Computed values

ordered Ga₀.₂Al₀.₈P [R3m] by SCAN => calculated bandgap energy 1.86 eV
HfGe2TiO8 [I-4] by PBE0 => calculated bandgap energy 5.13 eV
HfSiO4 [Cmmm] by HSE06@PBE => calculated bandgap energy 3.71 eV [experimental value: HfSiO4 (amorphous): band gap 6.0 eV]
ScZrCu₂ intermetallic [P4/mmm], (110) slab, 6.8 Å film by GGA-PBEsol => calculated bandgap energy 0.00 eV
GeN₂OSi(100) surface [P2₁], 9.7 Å film by r2SCAN+D3(BJ) => calculated bandgap energy 3.32 eV
K₂O₇Pb₂Si₂(101̄0) surface [P3̄], 9.9 Å film by HSE06+D3(BJ) => calculated bandgap energy 4.21 eV
TiAu₂ intermetallic [I4/mmm], (001) slab, 4.2 Å film by GGA-PBEsol => calculated bandgap energy 0.00 eV
ordered Ga₀.₅Al₀.₅N(112̄0) surface [R3̄m], 7.3 Å film by GGA-PBE => calculated bandgap energy 0.00 eV
NiSeTe [P3m1] by r2SCAN+rVV10 => calculated bandgap energy 0.00 eV
SnSiGe2 [R3m], (11-20) surface, 6.2 Å film, hydrogen-capped by PBE+D3 => calculated bandgap energy 1.32 eV
Ta₆Mo intermetallic [C2/m], (001) slab, 7.2 Å film by r²SCAN => calculated bandgap energy 0.00 eV
PdNiGe2 [Pmn21], (100) surface, 3.5 Å film by GGA-PBEsol => calculated bandgap energy 0.00 eV
Cs3KAg2Bi2 [Pm] by HSE06 => calculated bandgap energy 1.20 eV
CsCl-type CsI [Pm3̄m] by RPBE+D3(BJ) => calculated bandgap energy 4.29 eV [experimental value: band gap 6.4 eV (host lattice of activated phosphor)]
Zr3CN2 [P-3m1], (10-10) surface, 11.3 Å film by RPBE => calculated bandgap energy 0.00 eV
Ga2TeSe [P3m1], sheet, 3 layers by PBE+D3(BJ) => calculated bandgap energy 0.80 eV [experimental value: GaTe0.5Se0.5 (alloy, monoclinic, C2/m): band gap 1.8 eV (nanostructure, photoluminescence)]
Si5Ge3 [P-43m] by WC => calculated bandgap energy 0.40 eV
ordered Hg₀.₂Mg₀.₈Te(100) surface [I4̄], 5.1 Å film by GGA-PBEsol => calculated bandgap energy 1.92 eV
hafnium zirconium titanium oxide HfZrTi₂O₈ [Imm2] by r²SCAN => calculated bandgap energy 2.81 eV
rutile GeO₂(110) surface, 12.5 Å film by HSE06@PBE => calculated bandgap energy 3.23 eV [experimental value: bulk GeO2 (rutile, P42/mnm): band gap 4.68 eV (10 K, optical absorption)]
La2FeO2S2 [C2/m], (010) surface, 7.8 Å film by GGA-PBEsol (remark: doubtful: the gap is so narrow that the bands may be crossed or inverted) => calculated bandgap energy 0.12 eV
I₂NbSSe, nanosheet by PBE0@PBE => calculated bandgap energy 2.92 eV
S₃Se₂TeW₃ [Cm], nanosheet, 1 layer by HSE06@PBE => calculated bandgap energy 2.09 eV
SnSi4C5 [R3m] by HSE06 => calculated bandgap energy 1.69 eV